Q: What does LAK give for NaBeP in P63/mmc?
A: The calculated band-gap energy is 2.09 eV.

Q: What does HSE06 give for LiBO2 in R-3m?
A: The calculated band-gap energy is 9.84 eV.
In the lab, LiBO2 (P21/c) shows an optical gap of 7.56 eV (vacuum-UV transmission cutoff).

Q: What does HSE06 give for CuAlS2 in P3m1?
A: The calculated band-gap energy is 2.27 eV.
In the lab, CuAlS2 (chalcopyrite) shows a band gap of 3.5 eV (approximate).

Q: What does HSE06 give for Rb2NaAu3As2 in R3m?
A: The calculated band-gap energy is 1.26 eV.

Q: What does HSE06 give for RbZn2(BO3)Cl2 in R32?
A: The calculated band-gap energy is 5.54 eV.
When it is measured, the optical gap is 6.25 eV (UV absorption edge).

Task: estimate the DD-RSH-CAM with spin-orbit coupling result for NaLiAl2Te4 in I-4.
Answer: calculated band-gap energy 3.53 eV

Task: estimate the r²SCAN+rVV10 result for Fe3OCl5 in Cm.
Answer: calculated band-gap energy 0.00 eV

Task: estimate the HSE06 result for Ba2InBSe5 in Pmc21.
Answer: calculated band-gap energy 2.25 eV

Q: What does PBE give for WCoP in P-62m?
A: The calculated band-gap energy is 0.00 eV.

Q: What does HSE06 give for TlBiF6 in Pmn21?
A: The calculated band-gap energy is 3.74 eV.

Q: What does HSE06 give for LuOCl in P4/nmm?
A: The calculated band-gap energy is 6.48 eV.

Task: estimate the r²SCAN+rVV10 result for AlMoCl6 in P-31m.
Answer: calculated band-gap energy 2.47 eV

Q: What does r2SCAN give for Ag3SbS4 in R3c?
A: The calculated band-gap energy is 0.53 eV.

Task: estimate the HSE06 result for RbLa3O4F2 in P-3m1.
Answer: calculated band-gap energy 4.79 eV

Task: estimate the r2SCAN result for LaH(CN2) in P21/m.
Answer: calculated band-gap energy 3.43 eV

Task: estimate the HSE06 result for Rb2AgAuBr6 in I4/mmm.
Answer: calculated band-gap energy 0.71 eV

Q: What does r²SCAN+rVV10 give for CaV2O6 in C2/m?
A: The calculated band-gap energy is 3.16 eV.

Task: estimate the HSE06 result for K2Cd3Te4 in P42/mcm.
Answer: calculated band-gap energy 1.96 eV
Experiment gives K2Cd3Te4 (phase not stated) a band gap of 2.26 eV.

Task: estimate the HSE06 result for MgHfN2 in R-3m.
Answer: calculated band-gap energy 2.18 eV

Task: estimate the HSE06 result for K2Pd3S4 in Fmmm.
Answer: calculated band-gap energy 2.02 eV

Q: What does r2SCAN give for double perovskite NaLa2OsO6?
A: The calculated band-gap energy is 1.36 eV.

Task: estimate the HSEsol result for Cs3SbO3 in P213.
Answer: calculated band-gap energy 4.16 eV

Task: estimate the HSE06 result for BaZr(BO3)2 in R-3.
Answer: calculated band-gap energy 6.05 eV

Task: estimate the DD-r²SCANH with spin-orbit coupling result for BaBeSiO4 in P213.
Answer: calculated band-gap energy 8.43 eV

Task: estimate the r2SCAN result for LiMg2F5 in Cc.
Answer: calculated band-gap energy 8.32 eV

Task: estimate the PBE result for Cs2Ag2TiTe4 in P42/mcm.
Answer: calculated band-gap energy 1.01 eV

Q: What does HSE06 give for AgSbO3 in Fd-3m?
A: The calculated band-gap energy is 2.11 eV.
Experimentally, it has an optical gap of 2.3 eV (at room temperature, by spectroscopic ellipsometry, on a polished pressed pellet).

Task: estimate the HSE06 result for InReO4F2 in P-1.
Answer: calculated band-gap energy 4.92 eV

Q: What does r2SCAN give for TlInO2 in R-3m?
A: The calculated band-gap energy is 1.00 eV.

Q: What does HSE06+D3 give for NaSbTeSe in Cm?
A: The calculated band-gap energy is 0.43 eV.

Task: estimate the r²SCAN+rVV10 result for Lu2SnTe4 in P2/c.
Answer: calculated band-gap energy 1.23 eV

Task: estimate the HSE06 result for Ba(N3)Cl in P21/m.
Answer: calculated band-gap energy 5.41 eV